Calculated properties

Hg6TeS3Se2, sheet, +1.6% biaxial strain in its plane; HSE06@PBE; calculated lowest direct bandgap: 1.026 eV
Li2InGaSSe3 (P1); PBE0; calculated lowest direct bandgap: 3.668 eV
Al5NPAs3 (R3m), at 1.5 GPa; HSE12s; calculated lowest direct bandgap: 0.615 eV
CaCu2Se2 (P-3m1); GGA-PBEsol; calculated lowest direct bandgap: 0.662 eV
MgGeO3 (P21/m), at 4 GPa; HSE06+D3; calculated lowest direct bandgap: 5.354 eV [measured: MgGeO3 (Pbca) at ambient pressure: optical gap 5.68 eV (polycrystal, 295 K, diffuse reflectance)]
ZnSe (I-43m); HSE06; calculated lowest direct bandgap: 2.777 eV; median photon energy of the optical transitions: 6.441 eV [measured: ZnSe (F-43m): band gap 2.7 eV (p-type)]
Bi3SbSe2Te4 (Pm), -2% biaxial strain in the (010) plane; HSE06+D3; calculated lowest direct bandgap: 0.396 eV
C12H8O4S4 (C222_1), +1.2% biaxial strain in the (001) plane; r2SCAN+D3(BJ); calculated lowest direct bandgap: 1.774 eV
C2N4O4Te3 (C2/c), +3% uniaxial strain along [100]; HSEsol; calculated lowest direct bandgap: 1.282 eV
C10H16O5 (P1); RS-DDH; calculated lowest direct bandgap: 9.348 eV
Mg2CdZnSe4 (Cm); r²SCAN; calculated lowest direct bandgap: 1.997 eV
Sb2Si3S9 (P6_3/m), +1% biaxial strain in the (0001) plane; r2SCAN+D3(BJ); calculated lowest direct bandgap: 2.317 eV